Crystal	Symmetry	Theory	Remark	Calculated band-gap energy [eV]	expt.
MgCdTe2	I-42d	hybrid DFT (HSE06)	-	2.45	-
aluminum vanadium oxide Al₃VO₆	#148	r2SCAN+U	-	1.61	-
As₃Mg₂PSi₂	#5	hybrid DFT (HSE06)	-	1.83	-
Cu₃S₃TaTe	#160	hybrid DFT (HSE06)	-	2.51	-
Ca3Al2Te2O12	P1	hybrid DFT (HSE06)	-	4.14	-
rubidium zinc arsenide RbZn₄As₃	#123	hybrid DFT (HSE06)	-	0.72	band gap 0.58 eV (polycrystal, Arrhenius fit of intrinsic resistivity above 595 K)
aluminum vanadium oxide AlV₂O₄	#74	DFT (r2SCAN)	-	0.00	-
chromium titanium oxide Cr₂TiO₈	#164	r2SCAN+rVV10	-	1.86	-
zirconium ruthenium oxide Zr₃₁RuO₆₄	#111	hybrid DFT (HSE06)	-	3.44	-
3R-AlCuO₂	-	hybrid DFT (HSE06)	-	3.48	-
F₁₂P₄Pt	#217	HSE06+D3	-	6.43	-
dysprosium palladium antimonide DyPdSb	#62	DFT (r2SCAN)	4f levels left out	0.00	-
Mn₁₃PbS₁₃Se	#1	hybrid DFT (HSE06)	-	2.72	-
AgClIr₂P₂	#139	DFT (PBEsol)	-	0.00	-
chalcopyrite BCuTe₂	-	DD-RSH-CAM with spin-orbit coupling	-	1.59	-
sodium silver aluminum fluoride NaAgAl₂F₈	#14	hybrid DFT (HSE06)	-	4.71	-
TiO2	I4/mmm	hybrid DFT (HSE06)	-	3.11	TiO2 (phase not stated): band gap 3.2 eV (bulk)
In₂O₈PV	#38	evGW0	-	5.72	-
Bi2CoO3(SO4)	Pbcm	r2SCAN+U+rVV10	-	3.20	-
Cs-Cu-In-Bi compound Cs₂CuInBi₂	#72	r2SCAN+rVV10	-	0.00	-
Al₁₅AsBeHf₇O₄₀	#1	r2SCAN0	-	7.21	-
thallium rhenium oxide Tl₂ReO₅	#150	DFT (r2SCAN)	-	2.93	-
Br₃Cd₂Cl₇Tl₆	#8	G0W0 with spin-orbit coupling	-	3.62	-
NaScS2	R-3m	hybrid DFT (HSE06)	-	2.74	-
Ba2BiO2(PO4)	Cmc21	hybrid DFT (HSE06)	-	4.14	-
FHOZn	#19	hybrid DFT (HSE06)	-	5.06	FHOZn (Pna21): optical gap 3.25 eV (298 K, indirect transition assumed, UV-Vis Tauc plot)
Zn3Si7P6	I-43m	hybrid DFT (HSE06)	-	1.61	-
zirconium silver hydride Zr₂AgH₃	#123	DFT (r2SCAN)	-	0.00	-
O₉Sr₈	#123	DFT (r2SCAN)	-	2.96	-
Magnéli phase O₁₃Ti₇	-	r2SCAN+U	-	0.54	-
Al2(CO3)3	P63/m	hybrid DFT (HSE06)	-	7.29	-
Ba₁₁Bi₈O₃₆PbW₄	#1	hybrid DFT (HSE06)	-	3.02	-